Calculated properties

With r2SCAN, we obtain for Ba11Au12As12 in P63/mcm (treated as non-magnetic) a volume of 28 Å3/atom.
With r2SCAN, we obtain for In3SbO7 in P-1 a volume of 12 Å3/atom.
Calculations on CaNiPt4 in Cmmm with r2SCAN yield a volume of 17 Å3/atom.
Calculations on RbBe2Al7V2O18 in R-3m with r2SCAN yield a volume of 11 Å3/atom.
With r2SCAN+D4, we obtain for GeSiSe4 in P21 a volume of 28 Å3/atom.
With r2SCAN+rVV10, we obtain for Sr4LaBiTe4 in I4/m a volume of 37 Å3/atom.
Calculations on CsPt6Te2 in Fmmm with r2SCAN+rVV10 yield a volume of 23 Å3/atom.
Calculations on PtTe6 in R-3 with r2SCAN+rVV10 yield a volume of 28 Å3/atom.
Calculations on ScVO4 in Pnma with r2SCAN+rVV10 yield a volume of 13 Å3/atom. Experimentally, ScVO4 (I41/amd) has a volume of 11.79 Å³/atom (296 K, diffraction).
With HSEsol, we obtain for Tl2Ge2O5 in C2 a volume of 19 Å3/atom.
Calculations on Zr3N4 in R-3m with PBEsol yield a volume of 14 Å3/atom. When Zr3N4 (I-43d) is measured, the volume is 10.94 Å³/atom (diffraction).
With r2SCAN, we obtain for KCo26Ni in P-3 a volume of 13 Å3/atom.
Calculations on Cr2V4N7 in P-6m2 with r2SCAN yield a volume of 8 Å3/atom.
With r2SCAN+rVV10, we obtain for RaBaPt in R-3m a volume of 46 Å3/atom.
With r2SCAN, we obtain for GdBeBO4 in P1 a volume of 10 Å3/atom.
Calculations on CsCuHfS3 in P21/m with r2SCAN yield a volume of 25 Å3/atom.